- ordered In0.25Al0.75P0.75Sb0.25 (11-20) surface [R3m], 10.1 Å thick film: r²SCAN+D3(BJ) calculated smallest valence-to-conduction band gap at the same k-point 1.192 eV
- Sc4GeTe4 (110) surface [C2/m], 11.3 Å thick film: DFT (PBEsol) (remark: doubtful: the gap is so narrow that the bands may be crossed or inverted) calculated smallest valence-to-conduction band gap at the same k-point 0.257 eV
- Ga4N3As [Cm], (010) surface, 6.7 Å film: HSEsol calculated smallest valence-to-conduction band gap at the same k-point 1.910 eV
- ordered Hg0.5Zn0.5Se, (100)-oriented film, film thickness ca. 11 Å, Miller–Bravais indices {10-10} in the underlying hexagonal lattice: HSEsol calculated smallest valence-to-conduction band gap at the same k-point 1.661 eV
- barite-type TlO4Cl (010) surface, 8.6 Å thick film: hybrid DFT (HSE06) calculated smallest valence-to-conduction band gap at the same k-point 6.016 eV
- CuScSe2 (11-20) surface [P3m1], 3.9 Å thick film: hybrid DFT (HSE06) calculated smallest valence-to-conduction band gap at the same k-point 2.402 eV
- Zn3Mg3S5Se (010) surface [Cm], 17.7 Å thick film: hybrid DFT (HSE06) calculated smallest valence-to-conduction band gap at the same k-point 3.678 eV
- Mg2SeI2 [P-3m1], 2D sheet, 2 ML: optB86b-vdW calculated smallest valence-to-conduction band gap at the same k-point 2.937 eV
- Cd4NaP3 (11-20) surface [R-3m], 8.6 Å thick film: PBEsol+D3(BJ) calculated smallest valence-to-conduction band gap at the same k-point 0.472 eV
- Mg2Cd3Te5 [Imm2], (100) surface, 4.6 Å film: hybrid DFT (HSE06) calculated smallest valence-to-conduction band gap at the same k-point 3.106 eV [experiment: Cd0.6Mg0.4Te (alloy, F-43m): band gap = 2.35 eV (film, 5 K)]
- ordered Cd0.5Hg0.5S0.25Te0.75 (11-20) surface [R3m], 11.2 Å thick film: hybrid DFT (HSE06) calculated smallest valence-to-conduction band gap at the same k-point 1.334 eV
- ZnAs2 (001) surface [P43212], 14.5 Å thick film: hybrid DFT (HSE06) calculated smallest valence-to-conduction band gap at the same k-point 2.192 eV [experiment: bulk ZnAs2 (P21/c): band gap = 1.05 eV (a direct gap, at an unstated temperature, from exciton absorption spectra)]
- InGa2N2As [P3m1], (11-20) surface, 5.3 Å film: optB88-vdW calculated smallest valence-to-conduction band gap at the same k-point 0.750 eV
- MgGeN2 (010) surface [P21/c], 9.8 Å thick film: HSE12 calculated smallest valence-to-conduction band gap at the same k-point 3.856 eV [experiment: MgGeN2 (Pna21): band gap = 4.28 eV (film, optical transmittance)]
- Bi2Te2Se (001) surface [P21/m], 11.9 Å thick film: hybrid DFT (HSE06) calculated smallest valence-to-conduction band gap at the same k-point 0.876 eV [experiment: bulk Bi2Te2Se (kawazulite, rhombohedral tetradymite-type, R-3m): band gap = 0.3 eV (single crystal, 295 K, infrared reflectance with Kramers-Kronig analysis)]
- BeCN2 [I-42d], (110) surface, 8.1 Å film: HSEsol calculated smallest valence-to-conduction band gap at the same k-point 5.950 eV